Computed values

According to PBEsol+D3, C6H6BrN (P21/m) has a calculated bandgap energy of 3.68 eV.
At the MS2 level, Fr$_2$KI$_3$ (P-3m1, no. 164) (P3m1 atomic arrangement with 33% mixed pairs) shows a calculated bandgap energy of 4.13 eV.
At the evGW0@r2SCAN level, alpha-BaCu$_2$Se$_2$ ((001)-plane biaxial strain: +1.2%) shows a calculated minimum direct band gap of 1.286 eV. In the lab, BaCu2Se2 (Pnma) shows an optical gap of 1.8 eV (roughly, at room temperature, by optical transmission and diffuse reflectance, on a polycrystal).
According to DFT-LDA, PtCu$_2$ (P-3m1, no. 164) has an electronic DOS in a window of about ±0.2 eV centered on the Fermi energy of 0.362 states/eV per atom and a mean carrier speed at the Fermi energy of 8.161 10⁵ m/s.
According to rVV10, C14H12N2O4 (P-1) (at 6 GPa) (remark: doubtful: two programs disagree under rVV10) has a hole effective mass m$_h$* harmonically averaged over directions of 5.084 m₀.
At the GGA-PBEsol level, YbLa$_2$O$_4$I (P4/mmm, no. 123) (remark: without LO-TO splitting) shows a highest-frequency Γ mode without LO–TO splitting of 477 cm-1.
At the DFT-LDA level, C$_6$H$_8$B$_2$Te$_4$ (P-1, no. 2) (at p = 1 GPa) shows a m$_e$* of 1.16 m₀.
According to optPBE-vdW, PdAu$_2$Sn$_4$ (R-3m, no. 166) has an electronic DOS in a window of about ±0.2 eV centered on the Fermi energy of 0.426 states/eV per atom.
At the GGA-PBEsol level, Ir4In3Sn3 (P2/m) shows a ΔH$_f$ of -0.17 eV atom⁻¹.
According to AM05, PtPdGeSi (Pm, no. 6) (uniaxially strained by +1% along [001]) has an electronic DOS in a window of about ±0.2 eV centered on the Fermi energy of 0.269 states/eV per atom.
According to r²SCAN, WCrOs (Imma, no. 74) has a V/N of 14.0 A^3/atom.
According to HSE, WMoNi$_2$ (P4/mmm, no. 123) has a calculated bandgap energy of 0.00 eV.
According to DFT-LDA, TaAu (P4/mmm) has a ΔH$_f$ of -0.10 eV atom⁻¹.
According to GGA-PBEsol, SrAl$_2$ (P6/mmm, no. 191) (cell parameters taken from SrGa$_2$) has an electronic DOS in a window of about ±0.2 eV centered on the Fermi energy of 0.533 states/eV per atom, a mean carrier speed at the Fermi energy of 5.071 10⁵ m/s, a polycrystalline shear modulus in the Voigt-Reuss-Hill approximation of 31.52 GPa, a polycrystalline Young's modulus (Hill) of 80.60 GPa, an elastic stiffness constant C$_{11}$ of 127.1 GPa and an elastic stiffness constant C$_{12}$ of 63.31 GPa.
According to PET-MAD-S 1.6 (machine-learned potential), RhAsS (Pmn2$_1$, no. 31) has a V/N of 16.8 A^3/atom.
According to HSE, Li$_2$CaPbCl$_6$ (R3, no. 146) (uniaxially strained by -3% along [0001]) has a lattice constant a of 6.855 angstrom, a unit cell dimension c of 17.78 angstrom, a crystal density of 3.263 g/cm3, an average nearest-neighbor distance of 2.571 angstrom, a minimum first-shell distance around Cl of 2.475 angstrom and a longest center-to-vertex distance in the Cl coordination polyhedron of 2.898 angstrom.